Calculated properties

Compound  Space group  Case  Theory  Remark  Result  observed
trigonal GaInSb₂ (112̄0)  P3m1  4.5 Å thick  LDA  -  CBM depth below vacuum 3.95 eV  -
Sn₂CdNi  -  slab model of the (101̄0) surface, thickness t ≈ 7 Å (ordered-cell indices), Pb substitution at the outermost Sn sites  PBEsol  -  computed band-gap energy 0.00 eV  -
θ-alumina (001)  -  5.5 Å thick  HSE06@PBE  -  computed direct band gap 4.740 eV  bulk Al2O3 (α (sapphire), R-3c): band gap 8.8 eV
trigonal CuAuGe₂ (101̄0)  P3̄m1  6.9 Å thick  PBE  -  surface energy σ 0.60 J m-2  -
orthorhombic MoW (010)  Cmmm  18.0 Å thick  PBE  -  DOS near E_F (about ±0.2 eV) 0.651 states/eV per atom  -
monoclinic Ga₂TeSe  Cm  -  PET-OMat-S+D3(BJ) (machine-learned potential)  -  volume 27.2 Å3/atom  -
wurtzite magnesium telluride  -  neutral lithium in an interstitial position, supercell of 36 atoms  r2SCAN  -  maximum displacement of a host atom from its unrelaxed position 0.255 angstrom  -
hexagonal SnWSe₄  P6̄m2  antimony at the selenium position (next to 3 W), 25% Sb doping  LDA  doubtful: the average over energy may be far from the value at the Fermi level itself, and can even change the other way  DOS near E_F (about ±0.4 eV) 0.388 states/eV per atom  -
tetragonal SnCaTe₂  P4/mmm  -  PBEsol  -  volume 31.4 Å3/atom  -
orthorhombic PtCs₂IBr₃  Amm2  sulfur at the iodine position, sublattice concentration 1/4  PBEsol  -  a 4.903 angstrom; length of lattice vector b 11.16 angstrom; unit cell dimension c 10.71 angstrom; mean dopant–nearest-neighbour distance 2.210 angstrom; relative change in mean atomic volume -0.846 %  -
trigonal AlScN₂  P3m1  silicon at the aluminum position, 16.7% Si doping  B3LYP  -  computed maximum bandgap in the neighbourhood of the Fermi energy 3.738 eV; computed electronic gap between occupied and empty levels 0.000 eV  -
AgTh₂  -  slab model of the (101) surface, ca. 9 Å thick  r2SCAN  -  DOS near E_F (about ±0.2 eV) 1.222 states/eV per atom  -
hexagonal Mn₂SbBi (112̄0)  P6̄m2  8.4 Å thick  PBE  -  mean nearest-neighbour distance 2.745 angstrom; height difference between the highest and lowest nuclei in the film 6.677 angstrom; shortest interatomic distance 2.716 angstrom  -
r-Al₂Ti (001)  -  6.0 Å thick  PBE  -  N(E_F) 0.363 states/eV per atom  -
orthorhombic Ni₅CoPt₂  Immm  -  MACE-MPA-0 (machine-learned potential)  -  volume 12.4 Å3/atom  -
hexagonal GaInSe₂  P6̄m2  lead at the indium position, sublattice concentration 1/8  PBE+D3(BJ)  -  a 3.912 angstrom; unit cell dimension c 16.49 angstrom; average nearest-neighbor distance at the 4-coordinate dopant site 2.831 angstrom; relative change in mean atomic volume 1.090 %  -
rhombohedral Pb₄SSeTe₂  R3m  arsenic at the sulfur position, sublattice concentration 1/4  PBE  doubtful: it includes the strain energy of another functional's geometry  substitution energy 1.47 eV  -
trigonal PtHfSe₄  P3̄m1  bromine at the selenium position (next to 3 Pt), sublattice concentration 1/16  rev-vdW-DF2  doubtful  DOS near E_F (about ±0.4 eV) 0.227 states/eV per atom  -
tetragonal dinickel boride  I4/mcm  -  PBE  -  DOS near E_F (about ±0.4 eV) 0.634 states/eV per atom  -
hexagonal WZrN₂  P6̄m2  -  RPBE  -  DOS near E_F (about ±0.4 eV) 0.370 states/eV per atom  -
Sb4SSeTe4  Pm  sheet, 2 layers  PBE+D3(BJ)  -  computed band-gap energy 0.37 eV  -
cubic calcium fluoride  Fm3̄m  -  WC  doubtful: it includes the strain energy of another functional's geometry  ΔE_f -3.94 eV atom⁻¹  formation enthalpy -290 kcal/mol (298 K)
rhodium germanide  -  slab model of the (001) surface, roughly 10 Å in thickness, outermost Ge sites occupied by Si  PBE  -  work function 4.59 eV  -
cubic ZnLi (110)  Pm3̄m  10.7 Å thick  PBE+D3  doubtful: it includes the strain energy of another functional's geometry  surface energy σ 1.07 J m-2  -
orthorhombic Ru₃ScZr₂P₃  Amm2  -  WC  -  DOS near E_F (about ±0.4 eV) 0.529 states/eV per atom  -
aluminum  -  slab model of the (111) surface, ca. 12 Å thick  r2SCAN  -  work function 4.12 eV  -
tetragonal Ga₃Ta₂  P4/m  indium at the gallium position (next to 4 Ga and 8 Ta), sublattice concentration 1/18  PET-OMAD-S (machine-learned potential)  -  substitution energy 0.81 eV  -
monoclinic zirconium titanate  P2/c  -  HSE06  -  computed band-gap energy 4.40 eV  ZrTiO4 (alloy, Pbcn): band gap 3.65 eV (diffuse reflectance at room temperature)
NiAs-type SnPt (101̄0)  -  7.1 Å thick  PBEsol  -  surface energy σ 1.10 J m-2  -
orthorhombic tantalum carbide  Immm  -  MACE-MPA-0 (machine-learned potential)  -  volume 11.2 Å3/atom  TaC (Fm-3m): volume 11.04 Å³/atom (diffraction)
Co3Pd  Imm2  (100) surface, 6.4 Å film  PBEsol  -  magnetization M 1.49 Bohr magnetons per atom  -
hexagonal AuPtBa₂As₂ (112̄0)  P6̄m2  6.6 Å thick  PBEsol  -  surface energy σ 0.82 J m-2  -